Simulation summary

Within HSE06 hybrid DFT, AgBS2 in R3c, #161 is found to have a computed largest energy gap near the Fermi level of 2.937 eV and a computed HOMO-LUMO gap of 2.937 eV.

Se substituting for Te (next to 1 Be) in BeCd4Te5 in Cm (1 in 15) was studied in HSE06 hybrid DFT, where its computed largest energy gap near the Fermi level equals 1.718 eV and its computed HOMO-LUMO gap equals 1.718 eV.

AlAs3In7Sb5 in P3m1, #156 was studied in r2SCAN50, where its computed largest energy gap near the Fermi level equals 1.641 eV and its computed HOMO-LUMO gap equals 1.641 eV.

Sb substituting for P (site 3 of 5) in GaAl5P5As in Pm (1 in 10) was studied in HSE06 hybrid DFT, where its computed largest energy gap near the Fermi level equals 1.700 eV and its computed HOMO-LUMO gap equals 1.700 eV.

A neutral Sn-on-Ti antisite (next to 4 S and 2 Se) in a sheet of TiSnS3Se (36-atom cell) was studied in DFT-LDA, where its computed largest energy gap near the Fermi level equals 0.364 eV and its computed HOMO-LUMO gap equals 0.364 eV.

A neutral Sc-site vacancy (VSc) (6-fold site) in O4Sc2Zn in R3m, #160 (28 atoms per supercell) was studied in RS-DDH, where its computed largest energy gap near the Fermi level equals 2.995 eV, its computed HOMO-LUMO gap equals 1.712 eV, its net spin magnetic moment per cell equals 3 Bohr magnetons and its maximum site-projected spin moment equals 0.728 Bohr magnetons.

A neutral Cu vacancy in a sheet of CuSO4 (24-atom cell) was studied in HSE06 hybrid DFT, where its computed largest energy gap near the Fermi level equals 3.506 eV, its computed HOMO-LUMO gap equals 2.322 eV, its net spin magnetic moment per cell equals 1 Bohr magnetons and its maximum site-projected spin moment equals 0.758 Bohr magnetons.

Within HSE06 hybrid DFT, a neutral O interstitial in CsRbPdSe2 in Imm2 (35-atom cell) is found to have a computed largest energy gap near the Fermi level of 1.872 eV and a computed HOMO-LUMO gap of 1.872 eV.

Al4GaIn2P7 in Cm, #8 was studied in HISS, where its computed largest energy gap near the Fermi level equals 2.432 eV and its computed HOMO-LUMO gap equals 2.432 eV.

N substituting for O (NO) (site 4 of 5) in BaO7SrTa2 in Immm, #71 (1 out of 28) was studied in HSEsol, where its computed largest energy gap near the Fermi level equals 2.308 eV, its computed HOMO-LUMO gap equals 2.308 eV, its net spin magnetic moment per cell equals 1 Bohr magnetons and its maximum site-projected spin moment equals 0.669 Bohr magnetons.

A neutral Y-site vacancy (VY) in barium yttrium oxide in Cmcm, #63 (28 atoms per supercell) was studied in sX-LDA (remark: doubtful), where its computed largest energy gap near the Fermi level equals 1.772 eV.

Within HSE06@PBE, neutral interstitial O (O_{i}) in diamond (carbon) (54 atoms per supercell) is found to have a computed largest energy gap near the Fermi level of 5.186 eV and a computed HOMO-LUMO gap of 5.186 eV. As measured, undoped C (diamond, Fd-3m) has a band gap of 5.47 eV.

Sc substituting for Y (ScY) in perovskite O3TiY in Pnma, #62 (1 out of 8) was studied in r2SCAN0 (remark: doubtful), where its computed largest energy gap near the Fermi level equals 3.341 eV. In experiments on undoped O3TiY (orthorhombic perovskite, Pnma), the band gap is 1.0 eV (Mott gap).

A neutral Sc vacancy in ScCr2AlO6 in R3 (40-atom cell) was studied in HSE06 hybrid DFT, where its computed largest energy gap near the Fermi level equals 1.791 eV, its computed HOMO-LUMO gap equals 1.230 eV, its net spin magnetic moment per cell equals 21 Bohr magnetons and its maximum site-projected spin moment equals 2.899 Bohr magnetons.

P substituting for Se (PSe) in Hf2S4Se2Sn in P-3m1, #164 (1 out of 8) was studied in r2SCAN+D3(BJ)-ATM (remark: doubtful: the moment doesn't fit the electron count, so bands are partly filled on this k-mesh), where its computed largest energy gap near the Fermi level equals 0.535 eV and its computed HOMO-LUMO gap equals 0.000 eV.

A neutral Ni-on-S antisite (site 2 of 4) in Zr2NiS4 in Cm (35-atom cell) was studied in r2SCAN meta-GGA, where its computed largest energy gap near the Fermi level equals 0.270 eV and its computed HOMO-LUMO gap equals 0.270 eV.

Within HSE06 hybrid DFT, S substituting for P (SP) (next to 3 Al and 1 In) in Al5InP6 in C222, #21 (1 out of 12) is found to have a computed largest energy gap near the Fermi level of 2.094 eV and a computed HOMO-LUMO gap of 0.000 eV.

Within r2SCAN+D4+SOC, Cu2In2S3Te in C2, #5 is found to have a computed largest energy gap near the Fermi level of 0.324 eV and a computed HOMO-LUMO gap of 0.324 eV.

chalcopyrite copper indium diselenide was studied in HSE06 hybrid DFT, where its computed largest energy gap near the Fermi level equals 0.778 eV and its computed HOMO-LUMO gap equals 0.778 eV. Measurements on CuInSe2 (I-42d) find a band gap of 1.04 eV (chalcopyrite, single crystal, 300 K, spectroscopic ellipsometry).

Cl6In2MnPb in R-3, #148 was studied in HSE06 hybrid DFT, where its computed largest energy gap near the Fermi level equals 3.424 eV, its computed HOMO-LUMO gap equals 3.424 eV and its maximum site-projected spin moment equals 4.560 Bohr magnetons.

Within OFR2, N substituting for S (NS) (site 1 of 6) in Cd7S8Zn in Amm2, #38 (1 out of 16) is found to have a computed largest energy gap near the Fermi level of 1.057 eV and a computed HOMO-LUMO gap of 0.000 eV.

The neutral S self-interstitial (S_{i}) in CdHg2S3 in I-4m2, #119 (30 atoms per supercell) was studied in r2SCANh, where its computed largest energy gap near the Fermi level equals 0.827 eV and its computed HOMO-LUMO gap equals 0.827 eV.

Within N12-SX, Se substituting for Cl (SeCl) in Br2Cl4Rb2Ti in I4/mmm, #139 (1 out of 16) is found to have a computed largest energy gap near the Fermi level of 1.822 eV, a computed HOMO-LUMO gap of 1.822 eV, a net spin magnetic moment per cell of 1 Bohr magnetons and a maximum site-projected spin moment of 0.543 Bohr magnetons.

Co substituting for Ru (CoRu) (next to 5 As and 1 P) in As3PRu2 in Pm, #6 (1 out of 8) was studied in HSE06 hybrid DFT, where its computed largest energy gap near the Fermi level equals 0.823 eV, its computed HOMO-LUMO gap equals 0.823 eV, its net spin magnetic moment per cell equals 1 Bohr magnetons and its maximum site-projected spin moment equals 1.203 Bohr magnetons.

Within GGA-PBEsol, Ga substituting for Si (GaSi) in BaSe3Si in C2/m, #12 (1 out of 8) is found to have a computed largest energy gap near the Fermi level of 1.866 eV and a computed HOMO-LUMO gap of 0.000 eV.

A neutral Rb-site vacancy (VRb) (site 2 of 3) in BiF6Rb3 in R3, #146 (30 atoms per supercell) was studied in HSE06 hybrid DFT, where its computed largest energy gap near the Fermi level equals 4.781 eV, its computed HOMO-LUMO gap equals 1.359 eV, its net spin magnetic moment per cell equals 1 Bohr magnetons and its maximum site-projected spin moment equals 0.192 Bohr magnetons.

Within LAK, BeCN2 in I-4m2, #119 is found to have a computed largest energy gap near the Fermi level of 4.335 eV and a computed HOMO-LUMO gap of 4.335 eV.

A neutral As-on-Ga antisite (site 2 of 4) in Ga4AlAsSb4 in Imm2 (50-atom cell) was studied in HSE06 hybrid DFT, where its computed largest energy gap near the Fermi level equals 0.484 eV and its computed HOMO-LUMO gap equals 0.484 eV.

Within r2SCAN meta-GGA, P substituting for O (next to 1 Ti) in K2Ti2O5 in C2/m (1 in 20) is found to have a computed largest energy gap near the Fermi level of 1.173 eV and a computed HOMO-LUMO gap of 0.814 eV.

Within GGA-PBEsol, Ge substituting for Al (GeAl) in Al2CuLiSe4 in I-42m, #121 (1 out of 8) (remark: doubtful) is found to have a computed largest energy gap near the Fermi level of 0.235 eV.

Within GGA-PBEsol, AgInSe4Si in I-4, #82 is found to have a computed largest energy gap near the Fermi level of 1.146 eV and a computed HOMO-LUMO gap of 1.146 eV.

Within r2SCAN+D4, a neutral Sr-site vacancy (VSr) in AsNaSr in F-43m, #216 (24 atoms per supercell) is found to have a computed largest energy gap near the Fermi level of 1.399 eV and a computed HOMO-LUMO gap of 0.000 eV.